Simulation summary

Q: What does GGA-PBE give for Mg2PbSn2S5 (I4/mmm, tetragonal)?
A: The volume is 23.0 Å³/atom.

Task: estimate the r2SCAN+D3(BJ) result for YAl3O6 (R3, rhombohedral).
Answer: volume 9.5 Å³/atom

Task: estimate the r²SCAN result for LaRu3Si2 (P6/mmm).
Answer: volume 16.7 Å³/atom
Experimentally, LaRu3Si2 (P63/m) has a volume of 16.55 Å³/atom (diffraction).

Q: What does GGA-PBE give for NaBiTi2O6 (C2/m, monoclinic)?
A: The volume is 15.8 Å³/atom.

Task: estimate the GGA-PBE result for VTaNbC3 (P3m1, trigonal).
Answer: volume 10.6 Å³/atom

Task: estimate the WC result for NbZr2O6 (P-3m1, trigonal) (+1.2% biaxial strain in the (0001) plane).
Answer: volume 10.8 Å³/atom

Task: estimate the r²SCAN result for wurtzite ZnS (P63mc) (started as wurtzite).
Answer: volume 19.6 Å³/atom
In experiments on it, the volume is 19.81 Å³/atom (diffraction).

Q: What does MACE-MPA-0 (machine-learned potential) give for CuZn3O4 (P3m1)?
A: The volume is 12.3 Å³/atom.

Task: estimate the PET-MAD-S 1.6 (machine-learned potential) result for PtCu3Al4 (P4/mmm, tetragonal).
Answer: volume 13.4 Å³/atom

Task: estimate the GGA-PBE result for bcc Na.
Answer: volume 37.1 Å³/atom
As measured, Na (Im-3m) has a volume of 37.71 Å³/atom (5 K, diffraction).

Task: estimate the GGA-PBE result for K2NiF4-type La2NiO4.
Answer: volume 14.6 Å³/atom
When it is measured, the volume is 13.52 Å³/atom (diffraction).

Q: What does r²SCAN give for CaNb2O6 (P42/mnm, tetragonal) (-1.2% biaxial strain in the (001) plane)?
A: The volume is 12.4 Å³/atom.
Experiment gives unstrained CaNb2O6 (Pbcn) a volume of 12.41 Å³/atom (diffraction).